- CuGaSeS in I212121: r2SCAN ΔHf -0.64 eV per atom
- Ca2PbSnTe4 in R-3m: HSE06 ΔHf -1.07 eV per atom
- NiGaO3 in P-1: r2SCAN+U ΔHf -1.50 eV per atom
- ScPd2B in P6222: r2SCAN ΔHf -0.68 eV per atom
- Y5Ir3 in P63/mcm: r2SCAN ΔHf -0.78 eV per atom
- yttrium oxytungstate in P212121: r2SCAN ΔHf -3.30 eV per atom; vs measured: Y2WO6 (P2/c): formation enthalpy -2929 kJ/mol, or -3.373 eV/atom
- SrAuGa in Imm2: r2SCAN ΔHf -0.73 eV per atom
- Si2Se in Cmcm: r2SCAN ΔHf -0.21 eV per atom
- Cd3Al2Si3O12 garnet: PBE0 ΔHf -2.47 eV per atom
- Co7NiSi16 in Fm-3m: r2SCAN ΔHf -0.41 eV per atom
- LaPd2GeSb in P4/nmm: r2SCAN ΔHf -0.96 eV per atom
- NaAcS2 in R-3m: r2SCAN+rVV10 ΔHf -2.10 eV per atom
- LiLa4NiO8 in Cmmm: r2SCAN+U ΔHf -3.16 eV per atom
- Ca2ZnGe3 in P63/mmc: r2SCAN ΔHf -0.57 eV per atom
- (H3O)I in R3m: r2SCAN+rVV10 ΔHf -0.69 eV per atom
- LiTl2GaF6 in Fm-3m: r2SCAN ΔHf -2.61 eV per atom
- TbCrSe3 in Pnma: r2SCAN+rVV10 ΔHf -1.50 eV per atom
- sulvanite (Cu3VS4): r2SCAN+rVV10 ΔHf -0.70 eV per atom
- ThAs in Fm-3m: r2SCAN+rVV10 ΔHf -1.61 eV per atom
- K2NaH2IO6·4H2O in P-1: r2SCAN ΔHf -1.15 eV per atom
- LaBi5O9 in Cm: r2SCAN+rVV10 ΔHf -1.70 eV per atom
- FeB-type TiSi in Pnma: r2SCAN ΔHf -0.79 eV per atom; vs measured: formation enthalpy -145 kJ/mol (direct reaction calorimetry)
- SrZrN2 in I41/amd: r2SCAN ΔHf -1.35 eV per atom
- (CH7N4)(N2SO2F5) in P-1: r2SCAN+rVV10 ΔHf -0.65 eV per atom
- VMn2PdP2 in Pmc21: r2SCAN ΔHf -0.61 eV per atom
- NbGaGe in Fdd2: r2SCAN ΔHf -0.34 eV per atom
- ScIrO4 in P2/c: r2SCAN ΔHf -2.01 eV per atom
- ZrCoBi in F-43m: r2SCAN+rVV10 ΔHf -0.43 eV per atom
- Y2S3 in Pnma: r2SCAN ΔHf -2.39 eV per atom; vs measured: Y2S3 (P21/m): formation enthalpy -1180 kJ/mol (298 K)
- Mn2Ge in P63/mmc: r2SCAN ΔHf -0.14 eV per atom
- CsBiO2 in C2/c: r2SCAN+rVV10 ΔHf -1.51 eV per atom
- KMo3Te3 in P63/m: r2SCAN ΔHf -0.59 eV per atom